DFT results

## MnTe [Cmcm], I substituting for Te, 1 in 16
r2SCAN results
remark: doubtful: it includes the strain energy of another functional's geometry
energy of substitution: -0.25 eV

## CaMgF4 [P4/mmm]
PBEsol results
static dielectric constant ε0: 10.8

## Al5P2As3 [Cm], neutral Al vacancy (site 2 of 5), 30-atom cell, from the pure elements
PBE results
remark: doubtful: it includes the strain energy of another functional's geometry
energy of formation: 4.18 eV

## HfSSe [Cm, No. 8], two-dimensional crystal, 1L nanosheet
PET-OMat-S+D3(BJ) (machine-learned potential) results
cleavage energy Ecl: 0.40 J m-2

## antimony oxysulfide [C2/m, No. 12], two-dimensional crystal, thickness of 2 layers
rev-vdW-DF2 results
computed band-gap energy: 1.47 eV

## Ti2Mo3, (100) film, about 13 Å thick ({211} on the underlying cubic axes), with Nb for the outermost Ti
RPBE results
WF: 3.50 eV

## scheelite-type lead tungsten oxide [I4_1/a, No. 88]
HSE06@PBE results
computed band-gap energy: 4.64 eV
experiment: band gap 3.9 eV (scheelite)

## Ga3In2N5 [R3m, No. 160]
B3LYP results
computed largest gap near EF: 1.754 eV
computed energy separation between the highest filled and lowest empty states: 1.754 eV
experiment: Ga3In2N5 (alloy, P63mc): band gap 2.05 eV (film, optical transmission)

## SnAgSc [P31m, No. 157]
r2SCAN results
electronic density of states near the Fermi level (within about 0.4 eV): 0.255 states/eV per atom

## Sb4Se3Te3 [C2/m], sheet, 1 layer
LDA results
electron affinity (EA): 4.59 eV

## Fe2Mn [P-3m1, No. 164]
SevenNet-l3i5 (machine-learned potential) results
second-order elastic constant C44: 52.79 GPa

## WSnO5 [Cm, No. 8], Hf atom occupying a Sn lattice site (Hf_Sn) (site 2 of 3), substituted fraction x = 1/6
HSE06 results
computed largest gap near EF: 3.543 eV
computed energy separation between the highest filled and lowest empty states: 3.543 eV

## cadmium(II) telluride, (110) slab, 20.6 Å thick film
PBE results
valence band maximum below the vacuum level: 5.19 eV
experiment: ionisation energy 5.8 eV ((110) face)

## TiSiN2O [P2_1, No. 4]
PBE results
remark: doubtful
harmonic mean of the directional hole effective masses: 2.388 mₑ

## C54 titanium disilicide, (001) slab, 8.5 Å thick film
PBEsol results
average nearest-neighbor distance ⟨dNN⟩: 2.503 angstrom
separation of the film's two opposite outermost atomic planes: 6.397 angstrom
min. internuclear distance: 2.479 angstrom

## Yb4Se3S [Pm-3m, No. 221]
r2SCAN+rVV10 results
conduction-band effective mass: 0.33 mₑ

## Al2PtCo [Pmc2_1, No. 26], (010) slab, 5.2 Å thick film
SevenNet-0 (machine-learned potential) results
specific surface energy: 1.41 J m-2

## KEuAu2Al2 [Cm], Li substituting for Au (7-fold site), 25% Li
PBE results
net spin magnetic moment per cell: 14.06 Bohr magnetons
largest on-site spin moment: 6.800 Bohr magnetons

## TaPbSe2 [P-6m2], W substituting for Ta, 11.1% W
r2SCAN results
remark: doubtful
electronic density of states near the Fermi level (within about 0.4 eV): 0.306 states/eV per atom

## SnIn5 [R32, No. 155], neutral In vacancy (V_In) (next to 10 In and 2 Sn), +2% biaxial (0001) strain, 24-atom supercell, Sn-rich conditions
optB88-vdW results
remark: doubtful: it includes the strain energy of another functional's geometry
energy of formation: 0.17 eV

## Ge5Si [P3m1, No. 156], Ga atom occupying a Si lattice site (Ga_Si), substituted fraction x = 1/4
PBE results
cell parameter a: 4.045 angstrom
c-axis lattice parameter: 9.926 angstrom
⟨dNN⟩ (dopant site, 4-fold coordination): 2.481 angstrom
volumetric strain based on volume per atom: 0.766 %

## Ge2Sn3 [C2/m, No. 12], neutral Sn vacancy (V_Sn) (next to 4 Sn), 30 atoms per supercell
r2SCAN+D3(BJ) results
electronic density of states near the Fermi level (within about 0.4 eV): 0.230 states/eV per atom

## HgZnO2 [P3m1], (11-20) surface, 10.0 Å film
PBEsol results
electron affinity (EA): 5.47 eV

## GaInBP3 [P3m1, No. 156], (11-20) slab, 7.5 Å thick film
r2SCAN results
remark: doubtful: it includes the strain energy of another functional's geometry
specific surface energy: 0.40 J m-2

## AlGa2B3N3P3 [P-62m]
r2SCAN+rVV10 results
mixing enthalpy with respect to P-6m2 AlBNP and P-6m2 GaBNP: -1.367 meV/atom

## Zn2CdTe3 [I-4m2, No. 119], (100) slab, 8.8 Å thick film
r2SCAN results
electron affinity (EA): 3.38 eV

## Nb2As3P [Cm, No. 8], (010) slab, 8.3 Å thick film
r2SCAN+D3(BJ) results
specific surface energy: 2.05 J m-2

## Ga2PSb [P3m1, No. 156], (11-20) slab, 6.2 Å thick film
PBEsol results
electron affinity (EA): 4.69 eV

## galena (lead monosulfide) [Fm-3m, No. 225], As atom occupying a S lattice site (As_S), substituted fraction x = 1/16
LDA results
energy of substitution: 1.61 eV

## HfZr2SnO8 [I-4]
SevenNet-l3i5 (machine-learned potential) results
cell volume per atom: 11.7 Å3/atom

## Nb5CN4 [I4/m], (001) surface, 6.6 Å film
r2SCAN results
remark: doubtful: it includes the strain energy of another functional's geometry
specific surface energy: 1.43 J m-2

## Mg2AuCd [Fm-3m], (110) surface, 9.4 Å film
PBEsol results
electronic density of states near the Fermi level (within about 0.2 eV): 0.327 states/eV per atom